{"compound": "PtNiGeSi", "space_group": "P4mm", "system": "+1.5% biaxial strain in the (010) plane", "method": "DFT-PBE", "near-Fermi-level density of states (DOS, window half-width ≈ 0.2 eV) [states/eV per atom]": 0.303, "energy difference ΔE with respect to the unstrained lattice [meV per atom]": 2.501, "mean biaxial stress (tension positive) [GPa]": 2.048}
{"compound": "Ba2BiNbO6", "space_group": "P4/mmm", "method": "DFT (r2SCAN)", "near-Fermi-level density of states (DOS, window half-width ≈ 0.2 eV) [states/eV per atom]": 0.107}
{"compound": "LiPd", "space_group": "Pm-3m", "system": "fixed MgPd cell", "method": "DFT-PBEsol", "near-Fermi-level density of states (DOS, window half-width ≈ 0.2 eV) [states/eV per atom]": 0.333, "mean magnitude of the group velocity on the Fermi surface [10⁵ m/s]": 7.482}
{"compound": "ZrTa3AlC5", "space_group": "R3m", "system": "uniaxial strain ε = -0.75% along [0001]", "method": "DFT (LDA)", "near-Fermi-level density of states (DOS, window half-width ≈ 0.2 eV) [states/eV per atom]": 0.225, "energy difference ΔE with respect to the unstrained lattice [meV per atom]": 0.896, "tension-positive uniaxial stress [GPa]": -3.500}
{"compound": "Mg2Cd", "space_group": "Fm-3m", "method": "DFT-PBEsol", "near-Fermi-level density of states (DOS, window half-width ≈ 0.2 eV) [states/eV per atom]": 0.480, "mean magnitude of the group velocity on the Fermi surface [10⁵ m/s]": 9.613}
{"compound": "GeTiN2", "space_group": "R-3m", "system": "on the lattice of SnTiN2", "method": "DFT (r2SCAN)", "remark": "doubtful", "near-Fermi-level density of states (DOS, window half-width ≈ 0.2 eV) [states/eV per atom]": 0.086}
{"compound": "hexagonal close-packed Pd", "system": "shear strain of +2.25% between the [1-100] and [0001] directions", "method": "DFT-PBEsol", "near-Fermi-level density of states (DOS, window half-width ≈ 0.2 eV) [states/eV per atom]": 2.308, "mean magnitude of the group velocity on the Fermi surface [10⁵ m/s]": 2.320, "energy difference ΔE with respect to the unstrained lattice [meV per atom]": 0.763, "τ [GPa]": 0.734}
{"compound": "Mo3GeSi5", "space_group": "Cm", "method": "AM05", "near-Fermi-level density of states (DOS, window half-width ≈ 0.2 eV) [states/eV per atom]": 0.092}
{"compound": "rocksalt EuS", "space_group": "Fm-3m", "system": "uniaxial strain ε = +1.6% along [111]", "method": "DFT-PBEsol", "remark": "doubtful", "near-Fermi-level density of states (DOS, window half-width ≈ 0.2 eV) [states/eV per atom]": 0.703, "spin polarization near the Fermi level [%]": 82.50}
{"compound": "ZrCoGe2Si2", "space_group": "R3m", "system": "fixed TiCoGe2Si2 cell", "method": "DFT-PBE", "near-Fermi-level density of states (DOS, window half-width ≈ 0.2 eV) [states/eV per atom]": 0.278}
{"compound": "PtPdSi2", "space_group": "Pmn21", "system": "under 12 GPa", "method": "DFT-PBE", "near-Fermi-level density of states (DOS, window half-width ≈ 0.2 eV) [states/eV per atom]": 0.229}
{"compound": "GaBPAs", "space_group": "P3m1", "system": "biaxial ε∥ = -1.6%, (0001) plane", "method": "DFT-PBEsol", "near-Fermi-level density of states (DOS, window half-width ≈ 0.2 eV) [states/eV per atom]": 0.149, "energy difference ΔE with respect to the unstrained lattice [meV per atom]": 5.689, "mean biaxial stress (tension positive) [GPa]": -3.433}
{"compound": "TiMo3CN3", "space_group": "P3m1", "system": "biaxial ε∥ = -1.6%, (0001) plane", "method": "DFT-PBEsol", "near-Fermi-level density of states (DOS, window half-width ≈ 0.2 eV) [states/eV per atom]": 0.287, "energy difference ΔE with respect to the unstrained lattice [meV per atom]": 12.30, "mean biaxial stress (tension positive) [GPa]": -12.73}
{"compound": "SnGePb4", "space_group": "P3m1", "system": "under 1 GPa", "method": "DFT (r2SCAN)", "near-Fermi-level density of states (DOS, window half-width ≈ 0.2 eV) [states/eV per atom]": 0.188}
{"compound": "PtNiSi2", "space_group": "Pmc21", "system": "+3% biaxial strain in the (100) plane", "method": "DFT-PBE", "near-Fermi-level density of states (DOS, window half-width ≈ 0.2 eV) [states/eV per atom]": 0.298, "energy difference ΔE with respect to the unstrained lattice [meV per atom]": 16.60, "mean biaxial stress (tension positive) [GPa]": 5.509}
{"compound": "SrAl2Si2", "space_group": "P-3m1", "system": "under 3 GPa", "measured": "SrAl2Si2 (P-3m1) at ambient pressure: melting point = 1293 K (thermal analysis)", "method": "DFT (r2SCAN)", "near-Fermi-level density of states (DOS, window half-width ≈ 0.2 eV) [states/eV per atom]": 0.095, "melting temperature [K]": 1324}
{"compound": "BaRh2Ge2", "space_group": "I4/mmm", "method": "DFT-PBEsol", "near-Fermi-level density of states (DOS, window half-width ≈ 0.2 eV) [states/eV per atom]": 0.288, "unscreened plasma energy averaged over polarisation directions [eV]": 3.334, "ħω_p,ab [eV]": 2.833, "ħω_p,c [eV]": 4.159, "(ρλ)_avg over directions [10⁻¹⁶ Ω m²]": 27.26, "basal-plane ρλ [10⁻¹⁶ Ω m²]": 32.16}
{"compound": "TiMoAl4", "space_group": "F222", "method": "vdW-DF2", "near-Fermi-level density of states (DOS, window half-width ≈ 0.2 eV) [states/eV per atom]": 1.123, "spin polarization near the Fermi level [%]": 0.34, "maximum local spin moment [μB]": 0.149}
{"compound": "B1 HfN", "measured": "shear modulus = 141 GPa (isotropic average), Young's modulus = 411 GPa (rock salt), C11 = 679 GPa (rock salt), C12 = 119 GPa (rock salt)", "method": "DFT-PBEsol", "near-Fermi-level density of states (DOS, window half-width ≈ 0.2 eV) [states/eV per atom]": 0.300, "mean magnitude of the group velocity on the Fermi surface [10⁵ m/s]": 11.03, "Hill shear modulus [GPa]": 167.9, "E_VRH [GPa]": 422.8, "C11 [GPa]": 646.5, "C12 [GPa]": 114.9}
{"compound": "LaYPt4Si4", "space_group": "Cmmm", "system": "uniaxial strain ε = +1% along [100]", "method": "DFT-PBEsol", "near-Fermi-level density of states (DOS, window half-width ≈ 0.2 eV) [states/eV per atom]": 0.351, "energy difference ΔE with respect to the unstrained lattice [meV per atom]": 0.259, "tension-positive uniaxial stress [GPa]": 0.690}
{"compound": "Ni4GeSi3", "space_group": "R3", "system": "+0.5% biaxial strain in the (0001) plane", "method": "DFT-PBEsol", "near-Fermi-level density of states (DOS, window half-width ≈ 0.2 eV) [states/eV per atom]": 0.339, "energy difference ΔE with respect to the unstrained lattice [meV per atom]": 0.440, "mean biaxial stress (tension positive) [GPa]": 1.279}
{"compound": "Nb4VN5", "space_group": "R-3m", "method": "DFT-PBEsol", "near-Fermi-level density of states (DOS, window half-width ≈ 0.2 eV) [states/eV per atom]": 0.541}
{"compound": "Mo3Cr3Si2", "space_group": "R32", "system": "uniaxial strain ε = -3% along [0001]", "method": "revPBE", "near-Fermi-level density of states (DOS, window half-width ≈ 0.2 eV) [states/eV per atom]": 0.634}
{"compound": "Ta3W2Ru5", "space_group": "P2/m", "method": "DFT-PBEsol", "near-Fermi-level density of states (DOS, window half-width ≈ 0.2 eV) [states/eV per atom]": 0.624}
{"compound": "W", "space_group": "Im-3m", "measured": "shear modulus = 150 GPa (soft), Young's modulus = 407 GPa (bcc, 293 K), C11 = 501 GPa (bcc, single crystal, 298 K), C12 = 204.5 GPa (single crystal, 300 K, adiabatic)", "method": "DFT-PBE", "near-Fermi-level density of states (DOS, window half-width ≈ 0.2 eV) [states/eV per atom]": 0.449, "mean magnitude of the group velocity on the Fermi surface [10⁵ m/s]": 7.851, "Hill shear modulus [GPa]": 148.8, "E_VRH [GPa]": 383.9, "C11 [GPa]": 514.7, "C12 [GPa]": 199.6}
{"compound": "CsCl-type SiRu", "method": "DFT-PBE", "remark": "doubtful", "near-Fermi-level density of states (DOS, window half-width ≈ 0.2 eV) [states/eV per atom]": 0.116}
{"compound": "hcp Ta", "space_group": "P63/mmc", "method": "DFT-PBE", "near-Fermi-level density of states (DOS, window half-width ≈ 0.2 eV) [states/eV per atom]": 1.326}
{"compound": "HfMoN2", "space_group": "P-3m1", "system": "biaxial ε∥ = -4.5%, (0001) plane", "method": "PW91", "near-Fermi-level density of states (DOS, window half-width ≈ 0.2 eV) [states/eV per atom]": 0.220, "mean magnitude of the group velocity on the Fermi surface [10⁵ m/s]": 4.063}
{"compound": "Ti3MoSi3Ge", "space_group": "Pmm2", "system": "+2.4% biaxial (001) strain at constant perpendicular cell length", "method": "DFT (LDA)", "near-Fermi-level density of states (DOS, window half-width ≈ 0.2 eV) [states/eV per atom]": 0.646}
{"compound": "L12 TaCo3", "space_group": "Pm-3m", "method": "PW91", "near-Fermi-level density of states (DOS, window half-width ≈ 0.2 eV) [states/eV per atom]": 0.904, "mean magnitude of the group velocity on the Fermi surface [10⁵ m/s]": 2.646}
{"compound": "TaV3C4", "space_group": "P-6m2", "method": "rSCAN", "remark": "doubtful", "near-Fermi-level density of states (DOS, window half-width ≈ 0.2 eV) [states/eV per atom]": 0.617}
{"compound": "HfCd", "space_group": "P4/nmm", "method": "WC", "near-Fermi-level density of states (DOS, window half-width ≈ 0.2 eV) [states/eV per atom]": 0.572, "mean magnitude of the group velocity on the Fermi surface [10⁵ m/s]": 4.505}